Relaxed structures from a DFT study of interstitial Mo in Te (P3121)

They can include metastable forms and reference structures, such as a clean host or a free molecule. Learned potentials proposed many of the starting structures, and made any amorphous part.

A periodic cell (MoTe54, charge -4), relaxed in DD-RSH-CAM:
55
Lattice="-13.4167 0 0 -6.7084 -11.6192 0 -6.7084 3.8731 11.8911" pbc="T T T"
Te -9.442 -8.715 0.046
Te -9.791 -1.269 0.03
Te -18.549 -8.883 0.111
Te -16.343 -5.171 0.104
Te -11.963 -5.117 0.071
Te -14.015 -1.156 0.085
Te -14.215 -9.007 0.151
Te -5.438 -3.696 1.835
Te -12.419 -7.67 1.938
Te -10.088 -3.964 1.92
Te -16.8 -7.694 2.012
Te -7.606 -7.686 2.012
Te -14.553 -3.86 2.013
Te -12.16 -0.152 2.005
Te -7.764 0.015 1.997
Te -3.236 0.131 1.98
Te -7.306 -2.549 3.614
Te -11.916 -2.907 3.849
Te -14.137 -6.61 3.939
Te -9.428 -6.639 3.926
Te -9.556 1.207 3.858
Te -4.914 1.201 3.931
Te -18.52 -6.634 4.014
Te -16.255 -2.812 3.982
Te -13.837 0.959 4.02
Te -9.509 -1.32 5.54
Te -11.891 -5.027 5.88
Te -7.301 -4.878 5.886
Te -14.086 -8.822 5.959
Te -22.911 -8.746 6.011
Te -16.319 -4.995 5.967
Te -13.874 -1.157 5.984
Te -18.355 -0.876 6.006
Te -18.429 -9.044 6.118
Te -9.809 -4.079 7.757
Te -19.038 -3.656 7.791
Te -11.819 -0.021 7.841
Te -12.274 -7.624 7.924
Te -14.4 -3.813 7.924
Te -7.38 0.31 7.856
Te -21.225 -7.665 8.046
Te -16.739 -7.609 7.967
Mo -9.469 -1.445 8.043
Te -16.453 0.216 8.09
Te -20.916 -2.604 9.685
Te -11.513 -2.544 9.694
Te -9.421 0.86 9.737
Te -18.489 -6.565 9.901
Te -13.934 -6.648 9.934
Te -16.129 -2.786 9.88
Te -14.008 1.351 9.938
Te -18.28 1.18 10.028
Te -22.992 -6.697 10.055
Te -13.917 -0.835 11.763
Te -11.799 2.91 11.868

A periodic cell (MoTe54, charge +2), relaxed in DD-RSH-CAM:
55
Lattice="-13.4167 0 0 -6.7084 -11.6192 0 -6.7084 3.8731 11.8911" pbc="T T T"
Te -9.547 -8.829 0
Te -11.786 -4.994 0.039
Te -5.022 -1.035 0.05
Te -9.536 -1.209 0.263
Mo -16.445 -10.077 0.377
Te -12.046 0.05 1.906
Te -12.38 -7.814 2.014
Te -7.854 -7.745 2.01
Te -16.728 -7.646 1.966
Te -5.466 -3.897 1.972
Te -14.4 -3.811 1.997
Te -3.215 0.021 2.012
Te -9.997 -4.13 2.057
Te -7.875 0.072 2.112
Te -7.196 -2.956 3.941
Te -16.173 -2.783 3.934
Te -13.915 1.179 3.899
Te -9.637 -6.811 3.967
Te -14.035 -6.736 3.985
Te -11.674 -2.966 3.983
Te -4.931 1.004 4.003
Te -18.593 -6.702 4.056
Te -9.669 0.982 4.095
Te -14.115 -8.885 5.937
Te -13.951 -0.938 5.876
Te -22.88 -8.875 6.017
Te -18.575 -8.797 6.023
Te -20.651 -5.043 5.952
Te -11.82 -5.016 5.963
Te -16.241 -4.883 5.955
Te -9.544 -1.165 6.049
Te -18.406 -1.083 5.996
Te -12.338 -7.815 7.853
Te -16.703 -7.724 7.924
Te -14.495 -3.808 7.907
Te -9.998 -3.81 7.937
Te -12.222 0.115 7.904
Te -21.181 -7.693 7.991
Te -18.924 -3.891 7.951
Te -16.648 -0.027 7.972
Te -7.74 0.006 7.966
Te -23.337 -6.553 9.721
Te -20.757 -2.802 9.824
Te -11.739 -2.584 9.799
Te -18.424 -6.736 9.902
Te -13.967 -6.651 9.865
Te -16.24 -2.837 9.883
Te -18.389 1.016 9.937
Te -13.959 1.124 9.892
Te -9.463 1.131 9.892
Te -20.732 -5.045 11.77
Te -20.624 2.9 11.835
Te -11.877 -4.635 11.868
Te -13.944 -1.027 11.86
Te -22.853 -0.948 11.88

A periodic cell (MoTe54, charge +2, net moment 2 μB), relaxed in DD-RSH-CAM:
55
Lattice="-13.4167 0 0 -6.7084 -11.6192 0 -6.7084 3.8731 11.8911" pbc="T T T"
Te -9.554 -8.833 0.005
Te -11.8 -5.01 0.024
Te -5.03 -1.037 0.058
Te -9.514 -1.186 0.204
Mo -16.398 -10.121 0.466
Te -12.345 -7.806 2.032
Te -7.849 -7.759 2.008
Te -16.784 -7.66 1.974
Te -10.012 -4.102 2.03
Te -5.487 -3.89 1.983
Te -14.409 -3.816 1.998
Te -3.226 0.024 2.019
Te -12.034 0.052 1.962
Te -7.888 0.087 2.184
Te -7.236 -2.958 3.946
Te -11.703 -2.909 3.931
Te -16.176 -2.783 3.937
Te -13.924 1.165 3.917
Te -14.049 -6.764 3.963
Te -9.629 -6.803 3.962
Te -4.936 1.021 4.012
Te -18.6 -6.688 4.063
Te -9.661 1.036 4.167
Te -20.68 -5.04 5.947
Te -11.821 -4.95 5.923
Te -13.953 -0.957 5.885
Te -22.904 -8.896 5.998
Te -14.095 -8.871 5.955
Te -18.571 -8.78 6.031
Te -16.248 -4.884 5.96
Te -18.43 -1.088 5.987
Te -9.597 -1.125 6.052
Te -10.022 -3.755 7.836
Te -12.275 -7.805 7.871
Te -16.679 -7.723 7.945
Te -18.948 -3.884 7.941
Te -14.499 -3.818 7.91
Te -12.212 0.096 7.912
Te -21.155 -7.768 7.999
Te -16.672 -0.046 7.966
Te -7.734 -0.005 7.986
Te -23.201 -6.618 9.665
Te -11.705 -2.575 9.722
Te -20.779 -2.771 9.785
Te -18.409 -6.745 9.913
Te -13.931 -6.676 9.865
Te -16.239 -2.845 9.889
Te -18.427 0.975 9.916
Te -13.958 1.076 9.912
Te -9.453 1.133 9.922
Te -20.717 -4.976 11.756
Te -11.876 -4.656 11.811
Te -13.953 -1.052 11.882
Te -22.873 -0.944 11.884
Te -20.598 2.904 11.863

A periodic cell (MoTe54, charge +2, net moment 4 μB), relaxed in DD-RSH-CAM:
55
Lattice="-13.4167 0 0 -6.7084 -11.6192 0 -6.7084 3.8731 11.8911" pbc="T T T"
Te -9.574 -8.815 0.006
Te -11.732 -4.915 0.007
Te -7.323 -4.946 0.001
Te -14.054 -1.104 0.022
Te -9.47 -1.099 0.019
Te -5.096 -1.072 0.048
Te -16.73 -7.686 1.777
Te -12.118 -7.848 1.893
Te -7.614 -0.033 1.899
Te -7.815 -7.768 1.985
Te -14.466 -3.876 1.969
Te -9.968 -3.862 1.992
Te -5.53 -3.851 1.967
Te -3.274 -0.053 2.016
Te -12.297 -0.043 1.978
Te -18.488 -6.627 3.836
Te -13.772 -6.768 3.932
Te -9.535 -6.731 3.942
Te -16.219 -2.891 3.931
Te -11.733 -2.847 3.946
Te -7.264 -2.832 3.945
Te -9.528 0.809 3.852
Te -13.985 0.98 3.969
Te -5.025 0.969 3.961
Mo -16.166 -8.115 4.468
Te -22.987 -8.811 5.969
Te -18.394 -8.75 6.012
Te -13.858 -8.835 5.976
Te -16.283 -4.979 5.954
Te -11.705 -4.889 5.993
Te -7.318 -4.906 5.952
Te -9.506 -1.158 6.032
Te -18.484 -1.09 5.985
Te -14.034 -1.124 5.965
Te -21.222 -7.73 7.93
Te -18.964 -3.874 7.933
Te -14.487 -3.899 7.932
Te -9.962 -3.83 7.95
Te -12.259 -0.076 7.94
Te -16.698 -0.01 7.944
Te -7.745 0.015 7.935
Te -16.743 -7.653 8.054
Te -12.101 -7.66 8.072
Te -22.94 -6.745 9.904
Te -13.956 -6.695 9.938
Te -11.815 -2.882 9.867
Te -20.687 -2.807 9.881
Te -16.23 -2.842 9.88
Te -18.425 1.033 9.911
Te -13.988 0.997 9.887
Te -9.529 1.055 9.866
Te -18.524 -6.671 9.967
Te -11.892 -5.073 11.783
Te -20.732 -4.925 11.876
Te -9.536 -1.012 11.856

A periodic cell (MoTe54, charge +2, net moment 2 μB), relaxed in DD-RSH-CAM with forces of up to 0.11 eV/Å left:
55
Lattice="-13.4167 0 0 -6.7084 -11.6192 0 -6.7084 3.8731 11.8911" pbc="T T T"
Te -9.58 -8.816 0.007
Te -7.334 -4.958 0.007
Te -11.724 -4.92 0.004
Te -9.47 -1.099 0.029
Te -0.643 -1.091 0.003
Te -5.133 -1.052 0.086
Te -16.635 -7.683 1.722
Te -12.091 -7.847 1.879
Te -7.612 -0.022 1.909
Te -7.804 -7.776 1.981
Te -14.465 -3.888 1.972
Te -9.957 -3.864 1.997
Te -5.546 -3.843 1.971
Te -3.264 -0.063 2.027
Te -12.32 -0.034 1.968
Te -18.419 -6.738 3.767
Te -9.624 0.859 3.821
Te -13.804 -6.74 3.892
Te -9.526 -6.727 3.945
Te -11.731 -2.84 3.949
Te -7.263 -2.847 3.95
Te -16.224 -2.961 3.953
Te -13.988 0.987 3.982
Te -5.015 0.965 3.955
Mo -16.199 -8.124 4.436
Te -13.917 -8.814 5.915
Te -22.978 -8.812 5.965
Te -16.287 -5.068 5.976
Te -11.716 -4.857 5.998
Te -7.324 -4.92 5.952
Te -18.483 -1.101 5.982
Te -14.039 -1.136 5.974
Te -9.507 -1.094 6.035
Te -18.313 -8.708 6.082
Te -21.223 -7.728 7.93
Te -18.963 -3.88 7.925
Te -14.495 -3.913 7.938
Te -16.688 -0.014 7.937
Te -7.742 0.047 7.933
Te -12.187 -7.648 8.036
Te -9.954 -3.818 7.95
Te -12.28 -0.117 7.965
Te -16.688 -7.635 8.146
Te -22.942 -6.762 9.896
Te -11.821 -2.883 9.885
Te -20.668 -2.816 9.874
Te -16.241 -2.845 9.87
Te -18.422 1.029 9.903
Te -13.998 0.979 9.894
Te -9.532 1.1 9.858
Te -18.539 -6.654 10.004
Te -13.971 -6.656 9.954
Te -11.887 -5.072 11.805
Te -9.54 -0.969 11.843
Te -20.644 -4.959 11.866

A periodic cell (MoTe54, net moment 2 μB), relaxed in DD-RSH-CAM with forces of up to 0.11 eV/Å left:
55
Lattice="-13.4167 0 0 -6.7084 -11.6192 0 -6.7084 3.8731 11.8911" pbc="T T T"
Te -14.039 -8.939 0.038
Te -11.778 -4.995 0.013
Te -2.954 -4.806 0.045
Te -5.461 -3.872 1.834
Te -12.215 -7.787 1.933
Te -7.805 -7.753 1.95
Te -7.78 0.013 1.921
Te -16.654 -7.693 1.957
Te -9.956 -3.9 1.958
Te -14.428 -3.82 1.954
Te -12.19 0.048 1.959
Te -3.381 -0.01 1.958
Te -7.223 -2.728 3.725
Te -18.397 -6.673 3.89
Te -13.942 -6.656 3.882
Te -9.578 -6.736 3.896
Te -16.175 -2.878 3.92
Te -11.7 -2.881 3.927
Te -13.977 1.038 3.896
Te -5.121 0.971 3.912
Te -9.506 1.067 3.875
Te -18.47 -8.779 5.902
Te -9.61 -8.835 5.896
Te -13.988 -8.716 5.875
Te -16.06 -4.989 5.874
Te -11.728 -4.942 5.899
Te -7.245 -4.674 5.869
Te -14.007 -1.055 5.897
Te -5.229 -1.273 5.957
Te -9.565 -1.075 6.039
Mo -7.559 -2.47 7.549
Te -21.254 -7.762 7.86
Te -16.744 -7.72 7.901
Te -12.216 -7.72 7.891
Te -18.739 -3.942 7.87
Te -14.364 -3.871 7.872
Te -16.855 -0.075 7.881
Te -12.282 0.031 7.891
Te -7.866 0.21 7.975
Te -9.883 -3.903 8.079
Te -18.519 -6.631 9.822
Te -16.181 -2.864 9.819
Te -14.075 1.048 9.812
Te -22.949 -6.742 9.864
Te -13.949 -6.677 9.855
Te -11.717 -2.725 9.925
Te -18.521 0.987 9.857
Te -9.697 1.181 9.991
Te -20.787 -2.628 10.167
Te -16.232 -4.948 11.849
Te -14.006 -1.063 11.789
Te -25.147 -4.843 11.88
Te -16.298 2.768 11.859
Te -20.686 2.881 11.878
Te -11.845 2.854 11.85

A periodic cell (MoTe54, charge -2, net moment 2 μB), relaxed in DD-RSH-CAM with forces of up to 0.10 eV/Å left:
55
Lattice="-13.4167 0 0 -6.7084 -11.6192 0 -6.7084 3.8731 11.8911" pbc="T T T"
Te -18.629 -9.199 0.024
Te -2.975 -5.095 0.018
Te -11.782 -4.925 0.022
Te -7.308 -4.902 0.016
Te -4.986 -1.106 0.009
Te -9.484 -0.683 0.002
Te -14.087 -8.869 0.114
Mo -16.501 -9.998 1.678
Te -7.661 -7.747 1.971
Te -14.497 -3.833 1.957
Te -10.016 -3.831 1.993
Te -5.566 -3.824 2.02
Te -3.14 -0.03 1.952
Te -12.134 -7.712 2.069
Te -12.067 0.069 2.111
Te -7.629 0.088 2.104
Te -16.552 -7.377 2.36
Te -9.466 -6.679 3.906
Te -16.219 -2.837 3.934
Te -4.905 1.048 3.946
Te -11.726 -2.874 3.987
Te -7.315 -2.761 3.98
Te -13.935 1.104 3.976
Te -18.662 -6.591 4.056
Te -13.735 -6.612 4.061
Te -9.507 1.345 4.323
Te -9.519 -8.763 5.907
Te -11.79 -5.111 5.936
Te -13.991 -0.947 5.942
Te -13.988 -8.862 6.024
Te -18.613 -8.649 6.028
Te -16.221 -4.864 5.964
Te -7.369 -4.872 5.989
Te -18.446 -1.005 5.986
Te -9.618 -1.263 6.09
Te -21.083 -7.686 7.865
Te -7.825 -0.032 7.942
Te -12.179 -7.782 8.018
Te -16.604 -7.709 7.992
Te -14.394 -3.853 7.957
Te -9.971 -3.87 7.983
Te -18.959 -3.824 7.994
Te -12.156 0.015 7.979
Te -16.674 0.069 7.968
Te -22.869 -6.464 9.729
Te -14.157 -7.001 9.889
Te -18.415 -6.758 9.923
Te -16.154 -2.839 9.891
Te -9.711 0.845 9.868
Te -18.506 1.054 9.902
Te -13.936 1.071 9.896
Te -11.782 -3.063 9.979
Te -20.664 -2.833 9.969
Te -7.494 2.502 11.806
Te -16.212 -4.94 11.887

A periodic cell (MoTe54, charge -3, net moment 3 μB), relaxed in DD-RSH-CAM with forces of up to 0.15 eV/Å left:
55
Lattice="-13.4167 0 0 -6.7084 -11.6192 0 -6.7084 3.8731 11.8911" pbc="T T T"
Te -5.035 -0.927 0.001
Te -14.363 -9.286 0.095
Te -9.484 -8.699 0.079
Te -5.091 -8.72 0.066
Te -9.972 -3.833 1.709
Te -14.562 -3.937 1.927
Te -5.436 -3.797 1.929
Te -7.657 0.149 1.936
Te -12.227 -7.689 2.017
Te -7.68 -7.582 2.014
Te -3.255 0.14 2.014
Te -12.167 0.161 1.958
Te -16.678 -7.682 2.062
Te -11.891 -2.928 3.566
Te -7.052 -2.426 3.782
Te -14.065 -6.81 3.949
Te -16.214 -2.79 3.93
Te -9.534 0.897 3.917
Te -13.941 1.149 3.941
Te -18.485 -6.564 3.965
Te -9.463 -6.516 3.967
Te -4.928 1.203 3.983
Mo -9.418 -3.647 4.441
Te -11.572 -4.731 5.893
Te -9.571 -1.253 5.881
Te -14.005 -0.973 5.95
Te -23.134 -9.106 6.019
Te -14.028 -8.871 6.006
Te -18.506 -8.691 5.97
Te -7.573 -5.197 5.956
Te -16.287 -4.847 5.97
Te -18.567 -1.216 6.081
Te -12.177 0.081 7.91
Te -21.34 -7.924 7.97
Te -12.184 -7.697 7.951
Te -16.738 -7.595 7.954
Te -19.12 -3.871 7.957
Te -14.469 -3.725 7.959
Te -16.805 -0.126 8.018
Te -7.539 0.141 8.108
Te -9.861 -3.702 8.155
Te -13.966 1.152 9.829
Te -23.079 -6.898 9.904
Te -13.948 -6.652 9.873
Te -18.483 -6.533 9.898
Te -20.88 -2.937 9.917
Te -16.244 -2.735 9.918
Te -18.698 0.869 9.889
Te -9.495 1.087 9.892
Te -11.784 -2.743 9.955
Te -16.546 2.392 11.719
Te -18.894 -1.634 11.843
Te -9.654 -1.081 11.859
Te -13.952 -0.984 11.876
Te -7.305 2.916 11.877

A periodic cell (MoTe54, charge -1, net moment 3 μB), relaxed in DD-RSH-CAM:
55
Lattice="-13.4167 0 0 -6.7084 -11.6192 0 -6.7084 3.8731 11.8911" pbc="T T T"
Te -11.765 -4.927 0.035
Te -7.313 -4.916 0.018
Te -14.111 -8.927 0.133
Te -16.373 -5.077 0.079
Te -5.077 -1.103 0.057
Mo -16.527 -9.984 1.552
Te -7.681 -7.778 1.952
Te -14.505 -3.844 1.996
Te -9.981 -3.821 1.981
Te -5.589 -3.844 2.038
Te -3.206 -0.026 1.997
Te -12.132 0.056 2.011
Te -12.162 -7.727 2.079
Te -16.556 -7.367 2.31
Te -7.698 0.119 2.347
Te -9.452 -6.729 3.903
Te -13.945 1.073 3.944
Te -18.63 -6.624 4.04
Te -16.24 -2.846 3.964
Te -11.694 -2.808 3.952
Te -7.323 -2.836 4.012
Te -4.876 1.053 4.009
Te -13.719 -6.604 4.077
Te -9.442 1.298 4.266
Te -22.914 -8.819 5.912
Te -11.714 -4.956 5.931
Te -13.988 -0.966 5.934
Te -13.908 -8.773 6.039
Te -18.57 -8.734 5.993
Te -20.748 -4.96 6.002
Te -16.269 -4.899 5.98
Te -18.442 -1.033 6.013
Te -9.606 -1.181 6.131
Te -21.077 -7.735 7.866
Te -14.444 -3.861 7.941
Te -9.922 -3.786 7.948
Te -12.137 -7.752 8.016
Te -16.652 -7.734 7.992
Te -18.974 -3.864 8.026
Te -16.645 0.027 7.985
Te -7.788 -0.038 8.018
Te -12.182 0.054 7.982
Te -22.885 -6.497 9.654
Te -14.15 -6.964 9.851
Te -18.444 -6.792 9.937
Te -16.175 -2.864 9.898
Te -9.669 0.898 9.924
Te -18.484 1 9.899
Te -13.968 1.085 9.904
Te -20.702 -2.874 9.995
Te -11.714 -2.928 9.957
Te -7.515 2.546 11.731
Te -11.891 -5.219 11.759
Te -16.222 3.261 11.814
Te -16.233 -4.972 11.887

A periodic cell (MoTe54, charge +1, net moment 5 μB), relaxed in DD-RSH-CAM:
55
Lattice="-13.4167 0 0 -6.7084 -11.6192 0 -6.7084 3.8731 11.8911" pbc="T T T"
Te -18.506 -8.813 0.033
Te -9.599 -8.804 0.036
Te -13.991 -8.744 0.032
Te -7.368 -4.952 0.006
Te -11.777 -4.9 0.016
Te -14.021 -1.051 0.018
Te -9.514 -1.018 0.028
Te -5.113 -1.034 0.023
Te -9.917 -3.911 1.921
Te -14.537 -3.83 1.899
Te -7.772 -7.775 1.991
Te -16.75 -7.722 1.997
Te -12.188 -7.693 1.975
Te -5.601 -3.897 1.982
Te -12.224 0.028 1.982
Te -3.339 0.05 1.981
Te -7.748 0.052 2.01
Te -9.499 -6.745 3.943
Te -16.333 -2.825 3.85
Te -11.571 -2.742 3.904
Te -13.999 1.064 3.914
Te -18.507 -6.742 3.962
Te -13.96 -6.689 3.969
Te -7.299 -2.84 3.958
Te -9.499 1.089 3.956
Te -5.063 1.073 3.958
Mo -13.953 -3.829 5.021
Te -22.959 -8.809 5.976
Te -18.524 -8.829 5.975
Te -14.014 -8.774 6.002
Te -16.367 -4.989 6.044
Te -11.571 -4.946 6.041
Te -7.336 -4.906 5.984
Te -14.026 -1.007 5.97
Te -9.497 -0.967 5.997
Te -5.095 -1.013 5.965
Te -16.765 -7.769 7.965
Te -21.187 -7.732 7.952
Te -12.219 -7.726 7.962
Te -14.576 -3.923 8.02
Te -18.99 -3.818 7.964
Te -16.73 0.017 7.954
Te -12.22 0.015 7.994
Te -7.743 0.085 7.961
Te -9.931 -3.757 8.052
Te -22.916 -6.689 9.915
Te -18.508 -6.702 9.908
Te -13.994 -6.716 9.906
Te -20.711 -2.778 9.923
Te -11.787 -2.815 9.928
Te -14.003 1.036 9.906
Te -18.448 1.085 9.901
Te -9.55 1.076 9.895
Te -16.329 -2.8 9.98
Te -9.61 -1.065 11.852

A periodic cell (MoTe54, charge +1, net moment 3 μB), relaxed in DD-RSH-CAM:
55
Lattice="-13.4167 0 0 -6.7084 -11.6192 0 -6.7084 3.8731 11.8911" pbc="T T T"
Te -14.004 -8.896 0.021
Te -11.741 -4.961 0.027
Te -2.939 -4.821 0.05
Te -5.462 -3.886 1.846
Te -7.767 0.002 1.917
Te -12.221 0.052 1.949
Te -12.188 -7.8 1.961
Te -7.793 -7.754 1.951
Te -16.676 -7.706 1.953
Te -9.933 -3.864 1.963
Te -14.446 -3.814 1.96
Te -3.342 -0.012 1.976
Te -7.214 -2.77 3.75
Te -18.399 -6.698 3.905
Te -13.928 -6.655 3.892
Te -9.562 -6.743 3.898
Te -16.194 -2.873 3.926
Te -11.701 -2.832 3.91
Te -13.994 1.039 3.9
Te -5.116 0.972 3.91
Te -9.492 1.094 3.864
Te -18.467 -8.796 5.901
Te -9.603 -8.829 5.905
Te -13.972 -8.707 5.89
Te -16.098 -4.976 5.89
Te -11.759 -4.91 5.862
Te -7.234 -4.739 5.86
Te -14.024 -1.06 5.898
Te -5.21 -1.245 5.951
Te -9.587 -0.987 5.952
Mo -7.538 -2.504 7.491
Te -21.246 -7.766 7.867
Te -16.719 -7.748 7.896
Te -12.214 -7.712 7.902
Te -18.764 -3.979 7.928
Te -14.397 -3.863 7.885
Te -16.852 -0.074 7.894
Te -12.298 0.027 7.884
Te -9.987 -3.839 7.999
Te -7.893 0.222 7.971
Te -18.485 -6.712 9.84
Te -16.186 -2.86 9.842
Te -14.07 1.037 9.811
Te -22.937 -6.734 9.858
Te -13.962 -6.668 9.853
Te -11.756 -2.713 9.939
Te -18.519 0.979 9.871
Te -9.707 1.173 9.993
Te -20.737 -2.649 10.173
Te -14.006 -1.08 11.788
Te -16.286 2.801 11.845
Te -16.231 -4.954 11.861
Te -11.755 -4.849 11.875
Te -11.801 2.802 11.86
Te -7.288 2.885 11.875

A periodic cell (Te54), relaxed in HSE06:
54
Lattice="-13.4167 0 0 -6.7084 -11.6192 0 -6.7084 3.8731 11.8911" pbc="T T T"
Te -18.508 -8.814 0.015
Te -14.039 -8.849 0.013
Te -9.551 -8.821 0.012
Te -11.799 -4.965 0.017
Te -16.272 -4.94 0.014
Te -7.32 -4.948 0.014
Te -14.032 -1.069 0.01
Te -9.569 -1.083 0.013
Te -5.081 -1.077 0.016
Te -16.767 -7.78 1.988
Te -12.305 -7.805 1.995
Te -7.823 -7.785 1.995
Te -14.532 -3.91 1.988
Te -10.073 -3.927 1.988
Te -5.587 -3.914 1.992
Te -7.841 -0.052 1.996
Te -12.299 -0.036 1.989
Te -3.35 -0.041 1.993
Te -18.474 -6.769 3.945
Te -14.016 -6.795 3.948
Te -9.545 -6.793 3.949
Te -16.239 -2.897 3.945
Te -11.78 -2.919 3.946
Te -14.006 0.976 3.949
Te -9.55 0.959 3.948
Te -7.303 -2.928 3.951
Te -5.072 0.948 3.952
Te -22.98 -8.833 5.962
Te -18.493 -8.807 5.957
Te -14.042 -8.83 5.955
Te -20.741 -4.97 5.957
Te -11.805 -4.957 5.954
Te -16.259 -4.934 5.957
Te -18.505 -1.097 5.962
Te -14.021 -1.064 5.956
Te -9.572 -1.083 5.959
Te -21.242 -7.792 7.938
Te -16.762 -7.775 7.935
Te -12.309 -7.796 7.933
Te -19.008 -3.934 7.938
Te -14.525 -3.906 7.936
Te -10.07 -3.921 7.93
Te -16.777 -0.053 7.941
Te -12.29 -0.028 7.935
Te -7.837 -0.047 7.933
Te -22.966 -6.793 9.89
Te -18.474 -6.783 9.898
Te -14.011 -6.777 9.89
Te -20.725 -2.932 9.893
Te -16.242 -2.906 9.893
Te -11.772 -2.902 9.893
Te -18.488 0.946 9.898
Te -14.004 0.966 9.894
Te -9.542 0.97 9.89

A periodic cell (Te54), relaxed in DD-RSH-CAM:
54
Lattice="-13.4167 0 0 -6.7084 -11.6192 0 -6.7084 3.8731 11.8911" pbc="T T T"
Te -14.057 -8.888 0.021
Te -9.55 -8.851 0.012
Te -18.505 -8.823 0.013
Te -11.815 -4.999 0.017
Te -7.314 -4.977 0.012
Te -16.275 -4.949 0.009
Te -14.038 -1.084 0.009
Te -9.59 -1.122 0.012
Te -5.084 -1.106 0.01
Te -16.73 -7.767 1.988
Te -12.286 -7.824 1.987
Te -7.797 -7.781 1.994
Te -14.505 -3.898 1.987
Te -10.043 -3.934 1.994
Te -5.554 -3.912 1.994
Te -7.824 -0.062 1.991
Te -12.269 -0.025 1.99
Te -3.322 -0.043 1.992
Te -14.015 -6.775 3.947
Te -9.551 -6.778 3.949
Te -18.476 -6.734 3.941
Te -16.239 -2.861 3.946
Te -11.785 -2.894 3.949
Te -14.006 1.008 3.947
Te -5.083 0.962 3.947
Te -7.312 -2.905 3.95
Te -9.558 0.984 3.952
Te -22.993 -8.851 5.961
Te -18.492 -8.808 5.96
Te -14.051 -8.849 5.962
Te -20.753 -4.994 5.965
Te -11.811 -4.976 5.959
Te -16.25 -4.939 5.96
Te -18.512 -1.118 5.96
Te -14.017 -1.063 5.962
Te -9.578 -1.102 5.958
Te -21.223 -7.798 7.941
Te -16.72 -7.771 7.942
Te -12.275 -7.79 7.936
Te -18.986 -3.942 7.939
Te -14.485 -3.895 7.941
Te -10.039 -3.919 7.936
Te -16.748 -0.061 7.937
Te -12.241 -0.022 7.938
Te -7.806 -0.048 7.931
Te -22.974 -6.785 9.897
Te -18.477 -6.765 9.896
Te -14.009 -6.753 9.895
Te -20.733 -2.929 9.896
Te -16.245 -2.892 9.895
Te -11.775 -2.876 9.891
Te -18.501 0.947 9.889
Te -14.003 0.981 9.891
Te -9.538 0.997 9.886

A periodic cell (MoTe54, charge -1, net moment 3 μB), relaxed in HSE06:
55
Lattice="-13.4167 0 0 -6.7084 -11.6192 0 -6.7084 3.8731 11.8911" pbc="T T T"
Te -11.755 -4.904 0.028
Te -7.297 -4.881 0.027
Te -14.105 -8.918 0.144
Te -16.348 -5.043 0.09
Te -5.047 -1.062 0.08
Mo -16.548 -9.973 1.552
Te -7.689 -7.784 1.934
Te -14.527 -3.856 1.999
Te -10.016 -3.826 1.969
Te -5.609 -3.842 2.041
Te -3.202 -0.031 2
Te -12.114 0.064 2.009
Te -12.197 -7.756 2.065
Te -16.573 -7.38 2.332
Te -7.743 0.129 2.353
Te -9.426 -6.764 3.89
Te -11.702 -2.841 3.947
Te -13.894 1.057 3.943
Te -18.617 -6.653 4.044
Te -16.217 -2.864 3.975
Te -7.319 -2.859 4.015
Te -4.84 1.024 4.008
Te -13.683 -6.637 4.081
Te -9.406 1.301 4.259
Te -22.885 -8.786 5.909
Te -11.692 -4.923 5.935
Te -13.946 -0.93 5.949
Te -18.551 -8.711 5.992
Te -13.883 -8.74 6.021
Te -20.741 -4.929 6.006
Te -16.25 -4.873 5.991
Te -18.423 -1.009 6.012
Te -9.614 -1.134 6.115
Te -21.116 -7.722 7.865
Te -14.473 -3.871 7.942
Te -9.961 -3.769 7.931
Te -16.699 -7.746 7.982
Te -12.18 -7.75 8.026
Te -19.037 -3.877 8.027
Te -7.851 -0.054 8.015
Te -16.68 0.022 7.985
Te -12.224 0.05 7.995
Te -22.889 -6.497 9.64
Te -14.172 -6.994 9.841
Te -18.439 -6.808 9.948
Te -16.176 -2.883 9.9
Te -9.66 0.87 9.938
Te -18.486 0.977 9.901
Te -13.956 1.073 9.928
Te -11.697 -2.973 9.964
Te -20.73 -2.912 10.011
Te -11.862 -5.254 11.716
Te -7.487 2.578 11.722
Te -16.191 3.298 11.793
Te -16.208 -4.942 11.884

A periodic cell (MoTe54, charge -2, net moment 2 μB), relaxed in HSE06:
55
Lattice="-13.4167 0 0 -6.7084 -11.6192 0 -6.7084 3.8731 11.8911" pbc="T T T"
Te -3.043 -5.079 0.03
Te -11.763 -4.876 0.016
Te -7.309 -4.873 0.027
Te -14.079 -8.888 0.13
Te -5.043 -1.055 0.086
Mo -16.471 -9.976 1.611
Te -7.667 -7.781 1.94
Te -14.564 -3.849 1.946
Te -12.148 -7.722 2.047
Te -10.017 -3.786 1.958
Te -3.089 -0.072 1.95
Te -12.001 0.06 2.049
Te -5.622 -3.837 2.055
Te -16.602 -7.361 2.33
Te -7.643 0.153 2.409
Te -9.415 -6.749 3.889
Te -16.237 -2.888 3.945
Te -11.722 -2.784 3.916
Te -13.877 1.022 3.926
Te -13.662 -6.599 4.034
Te -7.331 -2.835 4.026
Te -4.741 1.04 3.981
Te -18.648 -6.697 4.065
Te -9.337 1.314 4.281
Te -22.872 -8.776 5.911
Te -11.703 -4.912 5.916
Te -13.991 -0.957 5.927
Te -18.555 -8.755 6.009
Te -13.847 -8.697 5.996
Te -20.769 -4.912 6.018
Te -16.265 -4.891 5.96
Te -18.407 -0.954 6
Te -9.657 -1.165 6.109
Te -21.113 -7.709 7.89
Te -14.47 -3.883 7.926
Te -10.029 -3.773 7.947
Te -16.667 -7.763 7.995
Te -12.181 -7.731 8.041
Te -19.038 -3.845 8.018
Te -12.221 0.011 8.005
Te -7.915 -0.03 8.008
Te -16.681 0.067 7.998
Te -22.899 -6.488 9.676
Te -14.166 -7.045 9.894
Te -18.414 -6.813 9.946
Te -11.808 -3.053 9.948
Te -16.166 -2.873 9.878
Te -9.8 0.818 9.9
Te -18.521 1.034 9.917
Te -13.974 1.071 9.925
Te -20.738 -2.887 10.003
Te -25.274 -5.338 11.784
Te -7.502 2.474 11.774
Te -16.171 3.307 11.834
Te -16.187 -4.93 11.876
